Calculated properties

Boltzmann equation in PET-MAD, on a structure that the potential relaxed and DFT didn't predicts that clinoenstatite-type magnesium metagermanate (temperature: 300) has a direction-averaged lattice thermal conductivity at 300 K from the phonon BTE with a machine-learning interatomic potential of 12.33 W m⁻¹ K⁻¹, a highest principal lattice thermal conductivity at 300 K from the Peierls–Boltzmann equation with a machine-learned force field of 17.71 W m⁻¹ K⁻¹, a smallest eigenvalue of κ_lat (ML potential, phonon BTE, T = 300 K) of 9.24 W m⁻¹ K⁻¹, a lattice thermal conductivity anisotropy ratio κ_max/κ_min at 300 K (BTE, machine-learned potential) of 1.92, an orientation-averaged phonon thermal conductivity at 300 K excluding phonon-isotope scattering (BTE with MLIP force constants) of 12.67 W m⁻¹ K⁻¹ and a MLIP-BTE average phonon linewidth normalized by frequency at 300 K of 1.10 %. r2SCAN predicts that LaCu2In in Fm-3m has a shear modulus G of 24 GPa and a Young modulus of 65 GPa. r2SCAN+rVV10 gives the rubidium zinc arsenide Rb₂Zn₅As₄ in Cmcm, no. 63 an average volume per atom of 21.7 A^3/atom. As measured, it has a volume of 22.12 Å³/atom (173 K, diffraction). r2SCAN+rVV10 predicts that cadmium selenite in Pnma, no. 62 has a self-trapped hole level depth of 1.34 eV and a self-trapped hole (STH) binding energy of 0.466 eV. r2SCANh predicts that Bi7Ga16PS32 in I4 has a calculated band gap with SOC of 2.38 eV, a crystal density of 4.41 g/cm3 and a ΔE vs. competing phases of 25 meV atom⁻¹. r2SCAN gives the scandium iridium beryllium boride Sc₂Ir₅BeB₂ in P4/mbm, no. 127 a net spin moment of 0.00 Bohr magnetons per atom. the study of doping limits (r2SCAN, against HSE06's band edges) gives AgMg2AlS4 in I-42m an n-type pinning energy below the CBM of 1.12 eV, a p-type doping limit relative to the valence band maximum of 0.74 eV and a larger of the n-type and p-type doping limits of 1.12 eV. RPBE gives the (114) face of cerium palladium silicide Ce₃Pd₄Si₄ in Immm, no. 71 a H adsorption energy (RPBE) of -0.41 eV, a S adsorption energy (RPBE) of -2.10 eV and a DFT-RPBE ΔΔE_ads(H − S) of 1.69 eV. r2SCANh gives Ag₈FeSb₇S₈ in Cm, no. 8 an average volume per atom of 26.5 A^3/atom. r2SCAN gives CaTa2O6 in Pnma a net spin moment of 0.00 Bohr magnetons per atom. r2SCAN predicts that Ti₁₃In₃ intermetallic in Amm2, no. 38 has a crystal density of 5.50 g/cm3, a ΔE vs. competing phases of 53 meV atom⁻¹, an atomization energy per atom of 4.35 eV per atom and a DOS at the Fermi level of 0.75 per eV per atom. HSE06 gives the bismuth scandium oxide BiScO₄ in Cmmm, no. 65 a calculated minimum direct energy gap of 1.80 eV.